DFT results

MS2 run on chalcopyrite CuGaS2 (I-42d) finished: calculated bandgap energy = 1.1 eV; vs measured: band gap = 2.4 eV (chalcopyrite)
rVV10 run on C6H6S4 (P21) finished: V/N = 13 A^3/atom
DFT-HSE06 run on LiCa2AgCl6 (R3), P = 1 GPa finished: calculated smallest direct gap = 5.348 eV, median of the optical transition energies = 10.88 eV
GFN1-xTB (tight binding) run on Sn2C9Si5 (R3m) (remark: doubtful: it relaxed to a cell whose proportions differ from the given one's by over 8%) finished: density of states within about 0.4 eV of the Fermi energy = 0.202 states/eV per atom